formula; space group; case; method; remark; result; measured
MgZrS3; R-3; -; r²SCAN; -; "density ρ 3.33 g/cm³; energy relative to competing phases 36 meV per atom; energy of cohesion 4.96 eV per atom"; -
CoInSn2; P-3m1; -; r²SCAN; -; "density ρ 8.00 g/cm³; energy relative to competing phases 53 meV per atom; energy of cohesion 3.36 eV per atom; density of states at the Fermi level 0.56 per eV per atom"; -
Ni2Al2Si (nickel aluminum silicide); P3m1; double counting: fixed, bands: pbesol, kelvin: 600; PBEsol+DMFT at 600 K with a fixed double counting, paramagnetic; -; "DMFT bandgap Eg in the PM phase 0.0 eV; DMFT mass enhancement 1.10; DMFT electronic specific heat coefficient per formula unit 2.6 mJ/(mol K²); largest long-lived local moment of the paramagnet along a single axis from dynamical mean-field theory 0.01 Bohr magnetons; maximum root-mean-square z component of the instantaneous local moment in DMFT 0.94 Bohr magnetons"; -
Hf2SiN4; Fd-3m; -; r²SCAN; -; magnetic moment 0.00 μ_B/atom; -
BiGaO3; P31; (02-21) surface; r²SCAN; -; E_surf 1.08 J m⁻²; -
Ca2GaZr2N5; P3m1; -; HSE; -; computed electronic band gap 1.75 eV; -
Ba3Nb2O8 (barium niobium oxide); C2/m; -; r²SCAN; -; cell volume per atom 17.4 Å³/atom; Ba3Nb2O8 (R-3m): volume = 17.29 Å³/atom (diffraction)
Co3Cu5 intermetallic; R-3m; -; r²SCAN; the magnetic order is undecided; "maximum local moment m_max 1.95 Bohr magnetons; spontaneous magnetization 0.71 T; magnitude of the spin polarisation P at the Fermi energy 40 %; ferromagnetic stabilization energy relative to the lowest competing magnetic order 0.0 meV per magnetic atom"; -
Al(NO3)3; P-3c1; -; r²SCAN; -; cell volume per atom 14.0 Å³/atom; -
IrO(AsO4); Pnma; -; r2SCAN+rVV10; -; "maximum local moment m_max 0.23 Bohr magnetons; spontaneous magnetization 0.00 T; magnitude of the spin polarisation P at the Fermi energy 0.00 %; ferromagnetic stabilization energy relative to the lowest competing magnetic order -7 meV per magnetic atom"; -
cupric molybdate (CuMoO4); Pnma; -; r2SCAN+U+rVV10; -; "shear modulus of elasticity 21 GPa; E-modulus 56 GPa"; -
barium orthoborate (Ba3(BO3)2); R-3c; -; r²SCAN; -; "density ρ 4.98 g/cm³; energy relative to competing phases 7 meV per atom; energy of cohesion 6.25 eV per atom"; -
Ti4Fe8Sn3Sb (titanium iron tin antimonide); Pm-3m; -; r²SCAN; -; E_form -0.13 eV per atom; -
Sr4O3 (strontium oxide); P4/nmm; -; r²SCAN; -; "density ρ 4.38 g/cm³; energy relative to competing phases 42 meV per atom; energy of cohesion 4.75 eV per atom; density of states at the Fermi level 0.06 per eV per atom"; -
Ti3MoN5 (titanium molybdenum nitride); P-1; -; r²SCAN; -; E_form -1.45 eV per atom; -
MgFeHfVO6; R3; start: HSE06; spin-polarised G0W0@HSE06; -; E(lowest unoccupied d) − E_CBM (G₀W₀/HSE06) 0.00 eV; -
VPdGe; Pnma; -; r²SCAN; -; "maximum local moment m_max 2.10 Bohr magnetons; spontaneous magnetization 0.00 T; magnitude of the spin polarisation P at the Fermi energy 0.00 %; ferromagnetic stabilization energy relative to the lowest competing magnetic order -173.7 meV per magnetic atom"; -
Ca3MgSe4 (calcium magnesium selenide); Pm-3m; -; r2SCANh; -; cell volume per atom 24.9 Å³/atom; -
Cr2SnSe5 (chromium tin selenide); C2/m; -; r2SCAN+rVV10; -; E_form -0.65 eV per atom; -
CuGaSnGeAs4; I-4; -; r²SCAN; -; cell volume per atom 23.5 Å³/atom; -
Na2CoO3; Cmc21; -; r2SCAN+U; -; "shear modulus of elasticity 22 GPa; E-modulus 60 GPa"; -
NdNiSb (neodymium nickel antimonide); F-43m; temperature: 300, doping: 20; scattering in proportion to the density of states in r2SCAN with spin-orbit coupling; -; "n-type Seebeck coefficient S (n = 10²⁰ cm⁻³, T = 300 K, scattering rate ∝ DOS) -205 uV/K; S (p = 10²⁰ cm⁻³, T = 300 K, τ⁻¹ ∝ DOS) 75 uV/K"; -
NbV2C (niobium vanadium carbide); Cmcm; -; isotropic Eliashberg theory in r2SCAN; -; r2SCAN superconducting transition temperature from isotropic Eliashberg theory 0.0 K; -
fergusonite yttrium orthoniobate; -; -; r²SCAN; -; "density ρ 5.53 g/cm³; energy relative to competing phases -113 meV per atom; energy of cohesion 7.12 eV per atom"; density = 5.52 g/cm³